Calculated properties

Q: What does r2SCAN+SOC give for the (100) surface of Nb8V2Mo [C2/m] (15.1 Å film)?
A: The work function is 4.0 eV.

Task: estimate the r²SCAN result for a neutral barium-site vacancy (VBa) in BaAgIn6 [P4/mmm] (32-atom host supercell).
Answer: average outward displacement of the defect's nearest neighbors -0.028 Å and maximum atomic displacement in the host lattice 0.078 Å

Task: estimate the GGA-PBEsol result for a (100)-oriented surface of Fe3Pt2Ni [C2/m] (12.8 Å thick film).
Answer: surface energy 1.8 J m⁻²

Task: estimate the OFR2 result for a hafnium substitutional on calcium (HfCa) in CaTiNbIr2 [I-4m2] (1-in-5 replacement) (remark: doubtful: it includes the strain energy of another functional's geometry).
Answer: substitution energy E_sub 0.9 eV

Q: What does GGA-PBEsol give for a neutral phosphorus-site vacancy (VP) (site 3 of 7) in Ga4Al4NP7 [Cm] (32-atom host supercell) (remark: doubtful)?
A: The total magnetization of the cell is 0.323 μB and the maximum site-projected spin moment is 0.033 μB.

Task: estimate the MACE-MPA-0 (machine-learned potential) result for RhNiPt3 [Cm].
Answer: mean atomic volume 15 A^3/atom

Task: estimate the WC result for Hf substituting for Cu in chalcopyrite CuInS2 [I-42d] (1 in 8) (remark: doubtful: the moment doesn't fit the electron count, so bands are partly filled on this k-mesh).
Answer: total magnetization of the cell 0.779 μB and maximum site-projected spin moment 0.316 μB

Q: What does r²SCAN give for YSc3Sb3Te [Amm2]?
A: The average DOS within approximately ±0.4 eV of the Fermi level is 0.333 states/eV per atom and the excess enthalpy over a mechanical mixture of Cmmm Sc4Sb3Te and Cmmm Y4Sb3Te is 12.04 meV/atom.

Q: What does rev-vdW-DF2 give for ScSb3Se4TeS [Pm]?
A: The computed band gap is 0.2 eV.

Q: What does GGA-PBEsol give for Cd5HgSe5Te [Cm]?
A: The lattice parameter a is 16.10 Å, the unit cell dimension b is 4.360 Å and the length of lattice vector c is 10.37 Å.

Task: estimate the LDA result for a (110)-oriented surface of PbSn2S2Se [Cmc2_1] (11.3 Å thick film) (remark: doubtful: the cell's symmetry or starting geometry may have kept it from a lower structure).
Answer: E_vac − E_VBM 4.9 eV

Task: estimate the MACE-MPA-0 (machine-learned potential) result for Sr2UCuAgS5 [Cm].
Answer: shear modulus (VRH average) 22.12 GPa, VRH Young's modulus 56.87 GPa, highest Gamma-point phonon wavenumber of the calculated cell 276.2 cm-1, excess enthalpy over a mechanical mixture of C2/m Sr2UCu2S5 and C2/m Sr2UAg2S5 6.373 meV/atom, Voigt-Reuss-Hill Poisson ratio ν_VRH 0.285 and longitudinal wave speed c_L in a polycrystal 3.715 km/s

Q: What does LDA give for Ge substituting for Sb (next to 3 S and 3 Te) in Sb2S2Te [R3m] (1 in 14) (remark: doubtful: it includes the strain energy of another functional's geometry)?
A: The substitution energy E_sub is 1.1 eV.

Experiment gives Na3SbS4 (P-421c) a volume of 23.39 Å³/atom (diffraction).
Task: estimate the MACE-MPA-0 (machine-learned potential) result for tetragonal Na3SbS4 [P-42_1c].
Answer: mean atomic volume 24 A^3/atom

Q: What does rVV10 give for a phosphorus substitutional on sulfur (PS) in 2H-NbS2 (6.25% P-doped) (remark: doubtful: the cells may differ in a second way, such as a distortion that only some of them made, so their differences needn't come from the stated change)?
A: The average DOS within approximately ±0.4 eV of the Fermi level is 0.588 states/eV per atom.

Task: estimate the GGA-PBEsol result for a neutral silicon-site vacancy (VSi) in HfPt2Si2 [I4/mmm] (25-atom host supercell).
Answer: average DOS within approximately ±0.4 eV of the Fermi level 0.496 states/eV per atom

Task: estimate the rev-vdW-DF2 result for an iron substitutional on gallium (FeGa) in beta-GaSe [P6_3/mmc] (1-in-16 replacement) (remark: doubtful: it includes the strain energy of another functional's geometry).
Answer: substitution energy E_sub 2.0 eV

Task: estimate the PBEsol+D3 result for a freestanding sheet of chloromagnesite (MgCl2) (1 layer thick).
Answer: E_f -2.0 eV atom⁻¹

Task: estimate the HSE06+D3(BJ) result for a neutral Sn vacancy (site 1 of 3) in ZrSn3S7Te [P3m1] (36-atom cell).
Answer: average DOS within approximately ±0.4 eV of the Fermi level 0.021 states/eV per atom

Task: estimate the r2SCAN+SOC result for the (11-20) surface of Pd3AuSn6 [R-3m] (8.8 Å film).
Answer: work function 4.5 eV

Task: estimate the r2SCAN+rVV10 result for a magnesium substitutional on yttrium (MgY) in perovskite YTiO3 [Pnma] (1-in-8 replacement).
Answer: total magnetization of the cell 7 μB and maximum site-projected spin moment 0.667 μB

Task: estimate the r²SCAN result for a (100)-oriented surface of LaVNiP2 [I-4m2] (5.7 Å thick film).
Answer: computed band gap 0.0 eV

Q: What does TM give for a neutral magnesium-site vacancy (VMg) in MgZn3O4 [I4/mmm] (vs. pure elements, 40 atoms/cell) (remark: doubtful: it includes the strain energy of another functional's geometry)?
A: The E_form is 7.0 eV.

Task: estimate the GGA-PBEsol result for Ge12Si19Sb [Cm].
Answer: computed energy gap between occupied and unoccupied states 0.000 eV